Q: What does HSE06 hybrid DFT give for AgHgS (C2/m)?
A: The calculated band gap Eg is 1.9 eV.

Q: What does r2SCAN+rVV10 give for an isolated sheet of WVS4 (Cm) (2 layers)?
A: The calculated band gap Eg is 0.0 eV.

Task: estimate the HISS result for La3Pt2CuIn3 (P-62m).
Answer: calculated band gap Eg 0.0 eV

Task: estimate the HSE06 hybrid DFT result for a (100)-oriented film of LaIrSn3 (about 10 Å thick (on the ordered crystal's own axes), with Cd for the outermost Sn).
Answer: calculated band gap Eg 0.0 eV

Task: estimate the rVV10 result for Ga2S3 (Cmc21).
Answer: calculated band gap Eg 1.1 eV
In the lab, Ga2S3 (monoclinic, Cc) shows a band gap of 3.05 eV (single crystal, 300 K, thermoreflectance).

Q: What does HSE06 hybrid DFT give for MnIr3Al2 (P-3m1)?
A: The calculated band gap Eg is 0.0 eV.

Task: estimate the GGA-PBEsol result for the (110) face of Mg2RhAu (P4/mmm) (9.1 Å film).
Answer: calculated band gap Eg 0.0 eV

Task: estimate the HSE06 hybrid DFT result for ZrTiFe2 (P4/mmm).
Answer: calculated band gap Eg 0.0 eV

Q: What does GGA-PBEsol give for the (100) face of Ti5Si (Cmmm) (3.9 Å film)?
A: The calculated band gap Eg is 0.0 eV.

Task: estimate the HISS result for the (11-20) face of LiAgC2 (P-6m2) (9.4 Å film).
Answer: calculated band gap Eg 2.9 eV

Task: estimate the HSE06 hybrid DFT result for the (001) face of YScAs (P4/nmm) (15.5 Å film).
Answer: calculated band gap Eg 0.0 eV

Task: estimate the HSE06 hybrid DFT result for wurtzite HgTe (P63mc).
Answer: calculated band gap Eg 0.0 eV
Experiment gives HgTe (zincblende, F-43m) a band gap of 0.0 eV (298 K, zero-gap, direct).

Q: What does mBEEF give for the (100) surface of Mg2Ag2In (P4/mbm) (11.3 Å film)?
A: The calculated band gap Eg is 0.0 eV.

Task: estimate the BEEF-vdW result for the (10-10) face of MgSc4PtCu2 (R-3m) (6.7 Å film).
Answer: calculated band gap Eg 0.0 eV

Q: What does HISS+SOC give for Ba2CaTeO6 (Fm-3m)?
A: The calculated band gap Eg is 6.4 eV.

Task: estimate the HSE06 hybrid DFT result for a (001)-oriented film of BaRhIn2 (about 8 Å thick).
Answer: calculated band gap Eg 0.0 eV

Task: estimate the GGA-PBEsol result for a (10-11) film of PtAg (about 9 Å thick ({20-21} on the underlying hexagonal axes), with Zn for the outermost Ag).
Answer: calculated band gap Eg 0.0 eV

Task: estimate the HSE06 hybrid DFT result for La4Bi2AsTe (P2/m).
Answer: calculated band gap Eg 0.0 eV

Task: estimate the HISS result for the (100) face of NiAu2In (I4/mmm) (8.1 Å film).
Answer: calculated band gap Eg 0.0 eV

Q: What does HSE06 hybrid DFT give for TiV3S8 (Immm)?
A: The calculated band gap Eg is 0.0 eV.

Q: What does HSE06 hybrid DFT give for the (100) surface of GdMnO3 (Pnma) (11.1 Å film) (remark: not the ground state)?
A: The calculated band gap Eg is 1.6 eV.
In experiments on bulk GdMnO3 (Pnma), the band gap is 1.2 eV (UV-visible absorption).

Q: What does HSE06 hybrid DFT give for Cu2TlAlS4 (I-4)?
A: The calculated band gap Eg is 1.4 eV.

Q: What does DFT-LDA give for an isolated sheet of AgSbGa2S5 (P3m1) (2 layers)?
A: The calculated band gap Eg is 0.0 eV.

Q: What does HSE06 hybrid DFT give for the (11-20) face of YAuSi (P63mc) (10.6 Å film)?
A: The calculated band gap Eg is 0.0 eV.